Computed values

[DFT (PBEsol)] ordered Sn0.25Si0.75O2 [P-4m2]: formation energy per atom = -2.40 eV per atom
[rSCAN] ordered Sn0.5Ge0.5 [P63mc]: atomic volume = 28.7 A^3/atom
[DFT (LDA)] ordered InP0.25As0.5Sb0.25 [P3m1]: frequency of the lowest Γ-point optical mode (negative values denote imaginary frequencies) = 30.08 1/cm
[GW (G0W0@PBE)] ordered In0.5Al0.5N [P3m1], pressurized to 5 GPa: calculated smallest direct gap = 2.027 eV; vs observed: In0.5Al0.5N (alloy, wurtzite, P63mc): optical gap = 2.56 eV (film, sputtered on sapphire, degenerate n-type 10^20-10^21 cm-3, Burstein-Moss shifted)
[DFT (PBE)] Sc2InN3 [P-3m1], uniaxial [0001] strain of +2%, laterally clamped: calculated band gap E_g = 0.94 eV
[hybrid DFT (HSE06)] SrCaAsBr [P4/mmm]: calculated smallest direct gap = 0.406 eV
[hybrid DFT (HSE06)] Cr2O3 [R-3c]: calculated smallest direct gap = 4.517 eV, maximum spin magnetic moment on a single atom = 2.370 μB; vs observed: ordered moment = 2.8 μB (corundum, for Cr, neutron diffraction); Cr2O3 (corundum, R-3c): smallest direct gap = 3.2 eV (film, 300 K, UV-Vis-IR absorption)
[DFT (PBEsol)] YScTa2O8 [P2], +1.6% biaxial strain in the (001) plane (remark: doubtful): hole effective mass m_h* harmonically averaged over directions = 2.658 m0